Computed values

[HISS] CuAuNiSn2 [#156]: calculated band gap = 0.00 eV
[r²SCAN+D3(BJ)] As4S2TeSeCl4 [#8]: reciprocal of the direction-averaged inverse hole effective mass = 1.321 m₀
[BEEF-vdW] MgZr4N5 [Immm], +3% biaxial strain in the (001) plane, other dimensions held: electronic DOS in a window of about ±0.2 eV centered on the Fermi energy = 0.276 states/eV per atom, strain energy = 33.72 meV/atom, mean in-plane stress σ∥ (positive = tensile) = 14.36 GPa
[DFT-LDA] Si13C [#119]: electronic DOS in a window of about ±0.4 eV centered on the Fermi energy = 0.060 states/eV per atom
[GGA-PBEsol] L10 CoPt [P4/mmm], +3.38% shear strain between [100] and [001]: total magnetic moment per atom = 1.08 μB/atom [experiment: unstrained CoPt (P4/mmm): net moment = 1.2 μB/atom]
[GFN1-xTB (tight binding)] CV2 [#60], pressurized to 10 GPa: cell volume per atom = 10.4 A^3/atom [experiment: CV2 (Pbcn) at ambient pressure: volume = 10.99 Å³/atom (diffraction)]
[rVV10] C28H32CdO9 [#5], pressurized to 1.5 GPa (remark: doubtful): electron effective mass m* = 3.02 m₀
[PET-OMat-S+D3(BJ) (machine-learned potential)] YAlCl6 [#5]: GH = 8.08 GPa, E_VRH = 20.85 GPa, Voigt-Reuss-Hill Poisson ratio ν_VRH = 0.289
[r²SCAN] Co4Cu3 [#139]: calculated band gap = 0.00 eV
[HSE] BaZnO2 [#152]: calculated smallest direct gap = 3.990 eV
[B3PW91] CuP2MoSe6 [#5]: maximum local spin moment = 2.384 Bohr magnetons
[GGA-PBEsol] Mo3CAs [#63]: electronic DOS in a window of about ±0.2 eV centered on the Fermi energy = 0.718 states/eV per atom, GH = 81.30 GPa, E_VRH = 219.1 GPa, Voigt-Reuss-Hill Poisson ratio ν_VRH = 0.347, longitudinal wave velocity of the polycrystalline aggregate = 6.112 km s⁻¹, isotropic aggregate VS = 2.955 km s⁻¹